First-principles data

- quartz (silicon(IV) oxide) (P3121, No. 152), neutral vacancy on the O sublattice (V_O), Si-rich environment, 27 atoms per supercell: DFT-LDA (remark: doubtful: it includes the strain energy of another functional's geometry) formation enthalpy 1.2 eV
- orthorhombic zinc silicon nitride(010) surface (Pna21, No. 33), 12.6-Å-thick slab: PET-MAD-S 1.6 (machine-learned potential) surface energy γ 2.1 J/m^2
- LaSi2TaO8(100) surface (I-4m2, No. 119), 3.4-Å-thick slab: GGA-PBE electron affinity 5.0 eV
- 3R-molybdenum(IV) selenide: vdW-DF-C09 atomic volume 20 Å3/atom
- W6Mo (C2/m): r2SCAN+SOC N(E) within ~0.2 eV of EF 0.397 states/eV per atom
- HfZrO4 (P21/m), (010) surface, 5.4 Å film: GGA-PBEsol avg. NN distance rNN 2.068 Å, z_max − z_min of the slab's atomic positions 4.607 Å, smallest interatomic separation 2.008 Å
- Ga2CO(11-20) surface (P3m1, No. 156), 6.7-Å-thick slab: r²SCAN (remark: doubtful: it includes the strain energy of another functional's geometry) surface energy γ 1.2 J/m^2
- fcc palladium(111) surface, 13.4-Å-thick slab: WC work function Φ 5.3 eV; vs measured: work function 5.55 eV ((111) face)
- TaMoSe4 (P-6m2, No. 187), neutral interstitial H atom (H_i), 24-site supercell, all Δμ = 0 relative to the elemental phases: GGA-PBE (remark: doubtful: it includes the strain energy of another functional's geometry) formation enthalpy -0.8 eV
- TaAsP (C2/m): r²SCAN smallest interatomic separation 2.381 Å
- IrPtSi2 (P21/m), (010) surface, 7.1 Å film: r²SCAN (remark: doubtful: it includes the strain energy of another functional's geometry) surface energy γ 2.1 J/m^2
- TiPdAlAs (Pmn21), (100) surface, 3.6 Å film: GGA-PBE ionization energy 4.2 eV